We ran DFT (PBE) on Ca5Co17Ge6Si2 (Amm2) and found that its unit-cell parameter a is 3.986 Å, its unit-cell edge length b is 25.50 Å and its unit cell dimension c is 8.923 Å. We ran WC on Zr2Nb3CN4 (Immm) and found that its average DOS within approximately ±0.2 eV of the Fermi level is 0.403 states/eV per atom. When RuPt2 (Immm) is calculated with PET-OMat-S (machine-learned potential), the heat of formation is 0.02 eV/atom. We ran DFT (LDA) on orthorhombic ZnSiN2 (Pna21) and found that its reciprocal of the direction-averaged inverse hole effective mass is 1.165 m0. When HfWSiC (Pmmm) is calculated with DFT (r2SCAN), the cell volume per atom is 14.4 A^3/atom. When Tb2Fe3Ge2Si3 (Ibam) is calculated with DFT (PBE), the cell volume per atom is 15.5 A^3/atom. When TiMoCo2Al4 (Pmm2) is calculated with WC (remark: doubtful: it includes the strain energy of another functional's geometry), the heat of formation is -0.20 eV/atom. We ran AM05 on GaAl2As3 (Cmcm) (at 6 GPa) and found that its average DOS within approximately ±0.4 eV of the Fermi level is 0.388 states/eV per atom. We ran GLLB-SC on Li2SrGeS4 (I-42m) (-1.6% biaxial strain in the (001) plane) and found that its reciprocal of the direction-averaged inverse hole effective mass is 0.871 m0. When ordered Ta0.5Nb0.5P (Imm2) (-3% biaxial strain in the (010) plane) is calculated with DFT (PBEsol) (remark: without LO-TO splitting), the ω_max(Γ) is 419 cm-1. We ran DFT (PBE) on ordered Sc0.75In0.25N (C2/m) (-0.75% uniaxial strain along [001]) and found that its cell volume per atom is 11.8 A^3/atom. Experiment gives NaFeF3 (Pnma) an ordered moment of 4.25 μB (for Fe, at 2 K, by neutron diffraction, on a powder). We ran DFT (PBE) on NaFeF3 (Cmcm) (spins ferromagnetic) and found that its average DOS within approximately ±0.2 eV of the Fermi level is 0.481 states/eV per atom, its degree of spin polarisation around E_F is -100 % and its highest spin moment of any atom is 3.495 μ_B. When ordered In0.25Ga0.75Te (P3m1) (-2% uniaxial strain along [1-100]) is calculated with PBE+D3(BJ) (remark: doubtful: the gap is so narrow that the bands may be crossed or inverted), the calculated E_g^dir is 0.423 eV. When TiSi3O8 (Cmmm) (-0.8% biaxial strain in the (100) plane) is calculated with DFT (PBEsol) (remark: doubtful), the electron effective mass m* is 1.78 m0. When bcc Pt is calculated with optB88-vdW, the average DOS within approximately ±0.2 eV of the Fermi level is 1.017 states/eV per atom, the avg. Fermi velocity v_F is 6.559 10⁵ m/s and the energy relative to hcp is 27.48 meV per atom. When Pb2TiSnO6 (Pmm2) (+2% biaxial strain in the (100) plane, other dimensions held) is calculated with DFT (PBEsol), the electron effective mass m* is 0.57 m0. When MgGeN2 (R3m) is calculated with DFT (PBE), the VRH shear modulus G is 68.50 GPa, the isotropic Young's modulus in the Voigt–Reuss–Hill (VRH) scheme is 174.5 GPa, the C11 is 243.5 GPa, the C12 is 85.73 GPa, the C13 is 52.66 GPa and the C33 is 286.1 GPa. When Ba2ScTaO6 (P4/mmm) is calculated with PET-OMat-S (machine-learned potential), the C44 is 87.41 GPa, the Poisson's ratio (Voigt–Reuss–Hill average) is 0.236, the longitudinal acoustic velocity (polycrystalline average) is 6.182 km/s, the isotropic aggregate V_S is 3.636 km/s and the θ_D from the mean sound velocity is 493.0 K. We ran DFT (r2SCAN) on LiMnRhO4 (Imma) (-1% uniaxial strain along [100]) and found that its magnetization M is 0.43 Bohr magnetons per atom. We ran DFT (PBEsol) on ordered Zr0.25Ti0.75O2 (P2/m) (-1% biaxial strain in the (010) plane) and found that its min. optical phonon freq. at Γ (imag. as negative) is -111.6 cm-1, its one-third of the trace of the high-frequency dielectric tensor is 7.191 and its directionally averaged long-wavelength refractive index is 2.682. When ZrTiGe2 (R-3m) (+1.6% uniaxial strain along [0001]) is calculated with revTPSS, the calculated energy gap is 0.00 eV. When Mg2STe (P4/mmm) (at 4 GPa) is calculated with DFT (PBEsol), the cell volume per atom is 20.6 A^3/atom. When ScSiGeNbO8 (I-4m2) is calculated with revTPSS (remark: doubtful: it includes the strain energy of another functional's geometry), the heat of formation is -2.53 eV/atom. As measured, unstrained C (diamond, Fd-3m) has a smallest direct gap of 7.3 eV (298 K). When C (Fd-3m) (+1.5% biaxial strain in the (111) plane, other dimensions held) is calculated with GW (G0W0 from PBE), the calculated E_g^dir is 7.062 eV.